Eu$_2$SiN$_2$O$_2$ in P$\bar{3}$m1 by r²SCAN => max. atomic spin moment m$_s$ 5.877 Bohr magnetons
RbCdCl$_2$Br in P4/mmm by GGA-PBEsol => compression modulus 33 GPa
AgAl6Sn in P4/mmm by r²SCAN => ΔH$_f$ 0.15 eV atom⁻¹
Ag2In2STe3 in C2 by GGA-PBEsol => ΔH$_f$ -0.26 eV atom⁻¹
IrCo$_2$ in P$\bar{3}$m1, +2.4% biaxial strain in (0001), no Poisson relaxation by GGA-PBEsol => N(E) within ~0.4 eV of E$_F$ 1.301 states/eV per atom, max. atomic spin moment m$_s$ 1.695 Bohr magnetons, E$_{strained}$ − E$_{unstrained}$ 27.59 meV/atom, ⟨σ$_∥$⟩ (tension positive) 14.81 GPa
FeCo$_4$Sn$_5$ in P4/mmm by SevenNet-l3i5 (machine-learned potential) => compression modulus 104 GPa
WAs in Pnma, +2% biaxial strain in the (001) plane by r²SCAN => unit-cell edge length a 6.231 Å, unit-cell parameter b 3.463 Å, unit-cell edge length c 6.192 Å, crystal density 12.86 g/cc, average nearest-neighbour interatomic distance 2.558 Å, minimum first-shell coordination distance d$_{min}$ of W 2.558 Å
VNi2Zn3 in P4/mmm by r²SCAN+rVV10 => N(E) within ~0.2 eV of E$_F$ 0.549 states/eV per atom
Ru2BiO6 in P-31m, +2% biaxial strain in the (0001) plane by r²SCAN => unit-cell edge length a 5.349 Å, unit-cell edge length c 4.604 Å, crystal density 7.382 g/cc, average nearest-neighbour interatomic distance 2.011 Å, minimum first-shell coordination distance d$_{min}$ of O 1.965 Å, largest O–ligand distance in the first coordination shell 1.965 Å
Ru$_2$Co$_4$Ag in R3m by MACE-MPA-0 (machine-learned potential) (remark: without LO-TO splitting) => highest-frequency Γ mode without LO–TO splitting 218 cm-1
LiAgB$_2$S$_4$ in I$\bar{4}$, under +2.25% shear between [110] and [001] by PET-MAD-S 1.6+D3(BJ) (machine-learned potential) => E$_{strained}$ − E$_{unstrained}$ 1.115 meV/atom, shear stress component 1.031 GPa
SrMn2N3 in Cmcm by r²SCAN => N(E) within ~0.4 eV of E$_F$ 0.534 states/eV per atom
PF$_3$ in Ama2 by PBEsol+D3(BJ) => calculated VBM–CBM gap 5.76 eV
CoNi$_3$Si$_4$ in R3, ε$_{biax}$ = +3% in the (11$\bar{2}$0) plane by r²SCAN => N(E) within ~0.2 eV of E$_F$ 0.278 states/eV per atom, E$_{strained}$ − E$_{unstrained}$ 19.61 meV/atom, ⟨σ$_∥$⟩ (tension positive) 9.220 GPa
C$_6$H$_8$N$_{10}$O$_{10}$ in P$\bar{1}$, ε$_{biax}$ = +0.5% in the (001) plane by HSE06+D3 => volume per atom 10.1 Å³/atom [experimental value: unstrained C6H8N10O10 (P-1): volume 10.11 Å³/atom (173 K, diffraction)]
NbIrCuAl$_5$ in P3m1 by HSE (remark: doubtful: it includes the strain energy of another functional's geometry) => ΔH$_f$ -0.45 eV atom⁻¹
MnSn2 in P4/mmm by TM (remark: not the ground state) => volume per atom 21.5 Å³/atom [experimental value: MnSn2 (I4/mcm): volume 19.94 Å³/atom (157 K, diffraction)]
CdSnAsSb in Cc, -1% [001] uniaxial strain by MACE-MPA-0 (machine-learned potential) => volume per atom 32.4 Å³/atom
Mg$_7$Zn in P$\bar{6}$m2, -0.5% [1$\bar{1}$00] uniaxial strain by HSE => volume per atom 21.5 Å³/atom
Sb2Se2Te in R-3m by HSE06+D3 => unit-cell edge length a 4.089 Å, unit-cell edge length c 29.71 Å, crystal density 6.127 g/cc, average nearest-neighbour interatomic distance 2.856 Å, minimum first-shell coordination distance d$_{min}$ of Te 3.126 Å, largest Te–ligand distance in the first coordination shell 3.126 Å [experimental value: a = 4.12, c = 29.5 Å (hexagonal, single crystal, approximate, end of single-phase solid solution range)]
Hf$_2$ZrCrN$_4$ in Pmmm by MS1 => calculated VBM–CBM gap 0.00 eV
CoNiRu in P3m1 by GGA-PBEsol => N(E) within ~0.2 eV of E$_F$ 1.447 states/eV per atom, average band velocity magnitude at E$_F$ 2.966 10⁵ m/s, spin polarisation near the Fermi level -18.39 %, max. atomic spin moment m$_s$ 1.370 Bohr magnetons
HfZrTiSe$_6$ in P312, ε$_{biax}$ = +1% in the (0001) plane by revTPSS => calculated VBM–CBM gap 0.21 eV
rutile VO2 in P42/mnm by GGA-PBEsol => N(E) within ~0.2 eV of E$_F$ 0.503 states/eV per atom, spin polarisation near the Fermi level 83.12 %, max. atomic spin moment m$_s$ 0.801 Bohr magnetons
Fe$_3$PtPdNi$_7$ in Pmmm, under +3.6% shear between [010] and [001] by r²SCAN => magnetic moment 1.28 μB/atom
Fe$_4$PtPd in F$\bar{4}$3m, tetrahedral magnetic structure by AM05 => magnetic moment 0.00 μB/atom
Hf$_5$Mn$_4$Cu in P4/mmm by MACE-MPA-0 (machine-learned potential) => C$_{44}$ 68.29 GPa, Poisson's ratio (Voigt–Reuss–Hill average) 0.260, polycrystalline P-wave velocity 4.229 km/s, transverse acoustic velocity v$_T$ in polycrystalline form 2.407 km/s, elastic-constant Debye temperature T$_D$ 315.1 K
Hg$_2$SiTe$_4$ in C2 by HSE => calculated VBM–CBM gap 1.23 eV
Al$_5$N$_4$As in R$\bar{3}$m by HSE => calculated VBM–CBM gap 0.00 eV
CoCuAuNi$_2$ in P4mm, ε$_{biax}$ = +1.6% in the (001) plane by EAM (force field) => volume per atom 12.6 Å³/atom
MnPd2Al4 in R-3m, spins ferromagnetic by GGA-PBEsol => unit-cell edge length a 4.202 Å, unit-cell edge length c 20.30 Å, crystal density 6.029 g/cc, average nearest-neighbour interatomic distance 2.537 Å
Cu$_2$GaAlSe$_4$ in Aem2 by HSE (remark: doubtful: it includes the strain energy of another functional's geometry) => energy per atom referenced to the I$\bar{4}$2m atomic arrangement 29.46 meV/atom